With DFT-PBEsol, we obtain for a sheet of In<sub>5</sub>GaTe<sub>2</sub>Se<sub>4</sub> an E<sub>mix</sub> (reference: In<sub>5</sub>GaSe<sub>6</sub> and In<sub>5</sub>GaTe<sub>6</sub> sheets of the same type) of 10.46 meV atom⁻¹.
Calculations on a (11-20)-oriented CoNi<sub>2</sub>Si<sub>6</sub> surface (P-3m1) (5.7 Å slab) with DFT-PBEsol yield a mean NN distance of 2.298 Å, a z<sub>max</sub> − z<sub>min</sub> of the slab's atomic positions of 3.962 Å and a minimum nearest-neighbour distance of 2.278 Å.
Calculations on a (10-10)-oriented BaTaS<sub>3</sub> surface (P6<sub>3</sub>/mmc) (5.9 Å slab) with DFT-PBEsol yield an E<sub>vac</sub> − E<sub>F</sub> of 2.90 eV.
With DFT-r2SCAN, we obtain for a neutral missing Ru atom in ZrRuO<sub>4</sub> (Cmmm) (supercell of 24 atoms) (remark: doubtful: the moment doesn't fit the electron count, so bands are partly filled on this k-mesh) a total spin moment m<sub>s</sub> of the cell of 1.205 Bohr magnetons and a largest on-site spin moment of 1.409 Bohr magnetons.
With DFT (LDA), we obtain for the neutral Ge self-interstitial in SnGe (P-3m1) (supercell of 36 atoms) an electronic density of states near the Fermi level (within about 0.4 eV) of 0.461 states/eV per atom.
In experiments on ZrO2 (phase not stated), the electron affinity is 2.5 eV. Calculations on a (010)-oriented m-zirconium dioxide surface (10.5 Å slab) with DFT (LDA) yield a CBM depth below vacuum of 1.86 eV.
Calculations on ScIn<sub>3</sub>Al<sub>2</sub>N<sub>6</sub> (Cm) with rSCAN (remark: doubtful: it includes the strain energy of another functional's geometry) yield a heat of formation of -0.83 eV atom⁻¹.
With DFT-PBEsol, we obtain for the (11-20) surface of MgCd4Se3Te2 (R3m) (8.8 Å film) a mean NN distance of 2.620 Å, a z<sub>max</sub> − z<sub>min</sub> of the slab's atomic positions of 7.531 Å and a minimum nearest-neighbour distance of 2.532 Å.
Calculations on Hf<sub>3</sub>ZrO<sub>8</sub> (P1) with DFT-r2SCAN yield an average electron effective mass of 1.41 m₀.
Calculations on a (001) film of HfVGe (~7 Å thick, indexed on the ordered crystal's axes, outermost Ge replaced by Ga) with MS2 yield an E<sub>vac</sub> − E<sub>F</sub> of 3.60 eV.
With DFT-PBEsol, we obtain for a (11-20)-oriented Li<sub>3</sub>InGa surface (R3m) (11.5 Å slab) (remark: doubtful: it includes the strain energy of another functional's geometry) an E<sub>surf</sub> of 0.78 J m-2.
Calculations on a (100)-oriented PtPdGeSi surface (Pmn2<sub>1</sub>) (5.4 Å slab) with DFT-PBEsol yield a mean NN distance of 2.409 Å, a z<sub>max</sub> − z<sub>min</sub> of the slab's atomic positions of 3.593 Å and a minimum nearest-neighbour distance of 2.363 Å.
In experiments on Ga3AlN4 (alloy, P63mc), the band gap is 3.95 eV (film, 106 nm, 300 K, spectroscopic ellipsometry). Calculations on a (010)-oriented Ga<sub>3</sub>AlN<sub>4</sub> surface (Cm) (4.7 Å slab) with HSE06@PBE yield a theoretical min. direct gap of 2.762 eV.
Calculations on In5P4As (Imm2) with SevenNet-0 (machine-learned potential) yield a lowest optical phonon frequency at Γ (imaginary shown as negative) of 54.89 cm^-1.
Calculations on substitutional O on the S site in NbSnS<sub>2</sub> (P6<sub>3</sub>/mmc) (x_O = 25%) with MS2 yield an electronic density of states near the Fermi level (within about 0.4 eV) of 0.296 states/eV per atom.
With DFT-r2SCAN, we obtain for Al<sub>3</sub>NP<sub>2</sub> (Pm) a theoretical VBM–CBM gap of 0.86 eV.